First-principles data

| formula | symmetry | system | method | remark | result | observed |
|---|---|---|---|---|---|---|
| ordered Cs0.5Li0.5BeI1.5Br0.5Cl | P1 | - | r2SCAN+rVV10 | - | volume 30.6 Å³ per atom | - |
| ZnGa2GeP4 | I-4 | - | r2SCAN meta-GGA | - | density 4.15 g/cm³; energy above competing phases 8 meV/atom; cohesive energy 3.47 eV/atom | - |
| In12Cd12Na5 | I-43m | pH: 7 | a Pourbaix diagram (r2SCAN, with tabulated energies of ions and oxides) | - | driving force to decompose in water at pH 7 and 1.23 V 3.54 eV per atom; share of its atoms other than O and H that dissolve or leave as gas at pH 7 and 1.23 V 59 %; volume of the solids with oxygen that it turns into at pH 7 and 1.23 V, over its own 1.1 | - |
| Zn2HgSbI3 | Pmm2 | - | r2SCAN+rVV10 | - | formation energy -0.35 eV per atom | - |
| NaSi3As3 | Pbam | - | r2SCAN+rVV10 | - | bulk modulus 35 GPa | - |
| ordered Ga0.25Al0.75Se | P3m1 | - | HSEsol | - | calculated band gap 2.00 eV | - |
| BiBa3N | R-3m | - | r2SCAN+rVV10 | - | bulk modulus 32 GPa | - |
| Zn4Sn3O10 | C2/m | - | r2SCAN meta-GGA | - | magnetic moment 0.00 μB per atom | - |
| Mn2PtO6 | Pbcn | - | r2SCAN+U | - | density 7.66 g/cm³; energy above competing phases 27 meV/atom | - |
| MoPO4 | Cmcm | - | r2SCAN+U | without LO-TO splitting | highest zone-center phonon 1206 cm⁻¹ | - |
| thallium monosulfide | Fm-3m | - | DFT (PBEsol) | - | density 8.38 g/cm³; energy above competing phases 10 meV/atom; states at Fermi level 0.56 per eV per atom | TlS (tetragonal, I4/mcm): density 7.62 g/cm³ |
| Co3LaO6 | C2/m | - | r2SCAN meta-GGA | - | magnetic moment 0.00 μB per atom | - |
| Bi3Na | Pmmm | - | r2SCAN meta-GGA | - | contrast of the reflectance between polarisations at 633 nm 51 points | - |
| Bi3LiS5 | C2/m | - | r2SCAN+rVV10 | without LO-TO splitting | highest zone-center phonon 366 cm⁻¹ | - |
| orthorhombic perovskite cesium lead trichloride | - | - | HSE06 hybrid DFT | - | calculated band gap 3.13 eV | - |
| BeNbSi | P63/mmc | spin-orbit: if heavy | r2SCAN meta-GGA | - | logarithmic mean energy of the phonons that couple in r2SCAN, with any correction for spin-orbit coupling 23.4 meV; London penetration depth without defects in r2SCAN, with any correction for spin-orbit coupling 45 nm; coherence length without defects in r2SCAN, with any correction for spin-orbit coupling 1514 nm; product of λ and the phonons' mean square energy in r2SCAN, with any correction for spin-orbit coupling 388 meV² | - |
| 1:2 ordered perovskite barium magnesium niobium oxide | - | - | r2SCAN meta-GGA | - | shear modulus 88 GPa; Young's modulus 218 GPa | - |
| InY3Se6 | Cmc21 | - | r2SCAN+rVV10 | - | formation energy -1.79 eV per atom | - |
| Sn3RuLa | Pm-3n | (100) face | r2SCAN meta-GGA | - | surface energy 0.98 J/m² | - |
| AlLaN2 | I-42d | - | r2SCAN+rVV10 | - | bulk modulus 144 GPa | - |
| ScGdS3 | Pnma | - | HSE06 hybrid DFT | - | calculated least direct gap 2.90 eV | band gap 2.1 eV (optical band gap) |
| rock-salt ScN | Fm-3m | temperature: 300, bands: hse06, carriers: holes, doping: 19 | phonons at Γ and the response to a field (r2SCAN) | - | static permittivity, as AMSET was given it 50.0; polar phonon's effective energy 81 meV | - |
| NbTaO3F3 | Cc | - | r2SCAN meta-GGA | - | calculated band gap 0.00 eV | - |
| Ni2TaTeSe | Pnma | - | r2SCAN meta-GGA | - | phonon-limited resistivity at 300 K along the best direction in r2SCAN 44.16 μΩ cm | - |